Computed values

ordered In0.75Al0.25As (Pmm2) / r²SCAN / lattice constant a: 4.239 Å / unit-cell parameter b: 8.487 Å / unit cell dimension c: 5.988 Å / ρ: 5.173 g/cc / average nearest-neighbor distance: 2.550 Å
Ba3Mg3AsP2H3 (R3) / HSE06 / lattice constant a: 7.691 Å / unit cell dimension c: 15.15 Å / ρ: 4.011 g/cc / average nearest-neighbor distance: 2.264 Å
Zn3Se2Te (Imm2) / r²SCAN / lattice constant a: 4.119 Å / unit-cell parameter b: 12.34 Å / unit cell dimension c: 5.802 Å / ρ: 5.423 g/cc / average nearest-neighbor distance: 2.484 Å / smallest first-neighbour distance of zinc: 2.458 Å
AlCuNiZr (F-43m) / r²SCAN / lattice constant a: 6.139 Å / ρ: 6.902 g/cc / average nearest-neighbor distance: 2.658 Å
cubic strontium chloride / r²SCAN / lattice constant a: 6.997 Å / ρ: 3.073 g/cc / average nearest-neighbor distance: 3.030 Å / mean bond length at the Sr site for 8-fold coordination: 3.030 Å [observed: a = 6.974 Å (295 K), density = 3.05 g/cm³ (cubic)]
ordered Mo0.25W0.75 (Immm), under biaxial strain of -1% in the (010) plane / r²SCAN / lattice constant a: 3.132 Å / unit-cell parameter b: 4.510 Å / unit cell dimension c: 8.863 Å / ρ: 17.17 g/cc / average nearest-neighbor distance: 2.712 Å / smallest first-neighbour distance of molybdenum: 2.711 Å
ε1-copper germanide (Pmmn), under biaxial strain of -1.5% in the (001) plane / r²SCAN / lattice constant a: 4.115 Å / unit-cell parameter b: 5.163 Å / unit cell dimension c: 4.605 Å / ρ: 8.935 g/cc / average nearest-neighbor distance: 2.546 Å / smallest first-neighbour distance of germanium: 2.541 Å [observed: Cu3Ge (Pmmn): a = 4.2 Å (on the paper's own axes)]
VTaTi2C2 (Cm) / PBEsol / lattice constant a: 9.603 Å / unit-cell parameter b: 3.035 Å / unit cell dimension c: 5.246 Å / ρ: 7.762 g/cc / average nearest-neighbor distance: 2.064 Å / β (conventional cell): 100.3 °
NbSr2O4 (I4/mmm) / r²SCAN / lattice constant a: 4.011 Å / unit cell dimension c: 12.69 Å / ρ: 5.404 g/cc / average nearest-neighbor distance: 2.142 Å / smallest first-neighbour distance of strontium: 2.419 Å / first-shell Sr bond distance (max.): 2.419 Å
MgCd3S2Se2 (R-3m) / r²SCAN / lattice constant a: 3.896 Å / unit cell dimension c: 38.31 Å / ρ: 5.774 g/cc / average nearest-neighbor distance: 2.742 Å
NbTi3C3N (Amm2) / r²SCAN / lattice constant a: 3.076 Å / unit-cell parameter b: 6.153 Å / unit cell dimension c: 8.685 Å / ρ: 5.790 g/cc / average nearest-neighbor distance: 2.159 Å
rhombohedral CuLaO3 / r²SCAN / lattice constant a: 5.487 Å / unit cell dimension c: 13.18 Å / ρ: 7.263 g/cc / average nearest-neighbor distance: 2.052 Å / mean bond length at the La site for 9-fold coordination: 2.640 Å [observed: a = 5.499, c = 13.217 Å (trigonal)]
Na2ScSbSe4 (P2/m) / r²SCAN / lattice constant a: 7.044 Å / unit-cell parameter b: 4.021 Å / unit cell dimension c: 7.280 Å / ρ: 4.487 g/cc / average nearest-neighbor distance: 2.826 Å / β (conventional cell): 108.5 °
BiPb2Sr (P4/mmm), under biaxial strain of -1.6% in the (110) plane / PBEsol / lattice constant a: 4.891 Å / unit cell dimension c: 5.025 Å / ρ: 9.826 g/cc / average nearest-neighbor distance: 3.405 Å / smallest first-neighbour distance of strontium: 3.405 Å / first-shell Sr bond distance (max.): 3.511 Å
Mg3Y6Cu2Ni (Cmmm), -0.5% biaxial strain in the (010) plane / r²SCAN / lattice constant a: 4.895 Å / unit-cell parameter b: 14.82 Å / unit cell dimension c: 7.939 Å / ρ: 4.568 g/cc / average nearest-neighbor distance: 3.045 Å / smallest first-neighbour distance of nickel: 2.935 Å
Ga4B3As7 (R3m) / r²SCAN / lattice constant a: 3.745 Å / unit cell dimension c: 65.03 Å / ρ: 5.272 g/cc / average nearest-neighbor distance: 2.213 Å
ScYCSe (P-3m1) / PBEsol / lattice constant a: 3.595 Å / unit cell dimension c: 12.67 Å / ρ: 5.264 g/cc / average nearest-neighbor distance: 2.510 Å
Al2CaC2 (P-3m1) / r²SCAN / lattice constant a: 3.461 Å / unit cell dimension c: 6.256 Å / ρ: 3.021 g/cc / average nearest-neighbor distance: 2.182 Å / smallest first-neighbour distance of carbon: 2.053 Å / first-shell C bond distance (max.): 2.156 Å
YAgMgCa (F-43m) / r²SCAN / lattice constant a: 7.493 Å / ρ: 4.124 g/cc / average nearest-neighbor distance: 3.244 Å / smallest first-neighbour distance of silver: 3.244 Å / first-shell Ag bond distance (max.): 3.244 Å
cubic tin telluride / PBEsol / lattice constant a: 6.271 Å / ρ: 6.634 g/cc / average nearest-neighbor distance: 3.136 Å / smallest first-neighbour distance of tin: 3.136 Å / first-shell Sn bond distance (max.): 3.136 Å [observed: a = 6.305 Å (powder XRD), density = 6.445 g/cm³ (cubic, 298 K)]
CrB-type zirconium monosilicide / r²SCAN / lattice constant a: 3.773 Å / unit-cell parameter b: 9.945 Å / unit cell dimension c: 3.756 Å / ρ: 5.623 g/cc / average nearest-neighbor distance: 2.591 Å [observed: a = 3.752, b = 9.9, c = 3.749 Å (powder, Debye-Scherrer X-ray diffraction, on the paper's own axes); ZrSi (B27 orthorhombic, Pnma): density = 5.56 g/cm³]
AlGa2AsSb2 (I-4m2) / PBEsol / lattice constant a: 5.332 Å / unit cell dimension c: 9.002 Å / ρ: 6.293 g/cc / average nearest-neighbor distance: 2.744 Å / smallest first-neighbour distance of gallium: 2.733 Å / first-shell Ga bond distance (max.): 2.854 Å
Ta2NbB6 (P6/mmm) / r²SCAN / lattice constant a: 5.359 Å / unit cell dimension c: 3.312 Å / ρ: 10.48 g/cc / average nearest-neighbor distance: 1.997 Å
tungstenite (tungsten disulfide) (P63/mmc), under biaxial strain of -0.75% in the (0001) plane / r2SCAN+D3(BJ) / lattice constant a: 3.145 Å / unit cell dimension c: 12.43 Å / ρ: 7.734 g/cc / average nearest-neighbor distance: 2.400 Å / smallest first-neighbour distance of sulfur: 2.400 Å / first-shell S bond distance (max.): 2.400 Å [observed: unstrained WS2 (2H, P63/mmc): a = 3.154 Å; unstrained WS2 (P63/mmc): density = 7.4 g/cm³]
AuNaH2 (R-3m) / HSE06 / lattice constant a: 3.730 Å / unit cell dimension c: 15.11 Å / ρ: 6.073 g/cc / average nearest-neighbor distance: 1.812 Å
M-yttrium tantalate (C2/c), under uniaxial strain of +2% in the [100] direction / HSE06 / lattice constant a: 7.105 Å / unit-cell parameter b: 10.92 Å / unit cell dimension c: 5.077 Å / ρ: 7.509 g/cc / average nearest-neighbor distance: 1.959 Å / smallest first-neighbour distance of oxygen: 1.860 Å [observed: YTaO4 (C2/c): b = 10.931 Å (powder X-ray diffraction, on the paper's own axes); unstrained YTaO4 (phase not stated): density = 7.5 g/cm³ (Nb-activated phosphor)]
Au3Ag (P-6m2) / r²SCAN / lattice constant a: 2.884 Å / unit cell dimension c: 9.700 Å / ρ: 16.61 g/cc / average nearest-neighbor distance: 2.884 Å
ordered GaAs0.5Sb0.5 (P3m1), at 4 gigapascals / r²SCAN / lattice constant a: 4.083 Å / unit cell dimension c: 13.48 Å / ρ: 5.738 g/cc / average nearest-neighbor distance: 2.477 Å / smallest first-neighbour distance of antimony: 2.548 Å / first-shell Sb bond distance (max.): 2.610 Å
InTi4 (Immm) / r²SCAN / lattice constant a: 3.075 Å / unit-cell parameter b: 3.921 Å / unit cell dimension c: 14.98 Å / ρ: 5.630 g/cc / average nearest-neighbor distance: 2.840 Å / mean bond length at the Ti site for 12-fold coordination: 2.940 Å
Ni2Al3 (Immm), under biaxial strain of +1% in the (100) plane / r²SCAN / lattice constant a: 2.775 Å / unit-cell parameter b: 3.669 Å / unit cell dimension c: 12.91 Å / ρ: 5.010 g/cc / average nearest-neighbor distance: 2.435 Å / smallest first-neighbour distance of aluminum: 2.428 Å [observed: unstrained Ni2Al3 (P-3m1): density = 4.9 g/cm³]
cubic perovskite potassium zinc fluoride, at 10 gigapascals / HSE06 / lattice constant a: 3.943 Å / ρ: 4.374 g/cc / average nearest-neighbor distance: 2.135 Å / smallest first-neighbour distance of potassium: 2.788 Å / first-shell K bond distance (max.): 2.788 Å / volume change: -9.696 % [observed: KZnF3 (E2_1 (perovskite type), Pm-3m) at ambient pressure: a = 4.06 Å; KZnF3 (perovskite, Pm-3m) at ambient pressure: density = 4.02 g/cm³]
SnGe3O4 (P1), +1.5% biaxial strain in the (001) plane / r2SCAN+rVV10 / lattice constant a: 4.881 Å / unit-cell parameter b: 5.191 Å / unit cell dimension c: 5.298 Å / ρ: 4.963 g/cc / average nearest-neighbor distance: 1.940 Å / smallest first-neighbour distance of germanium: 1.897 Å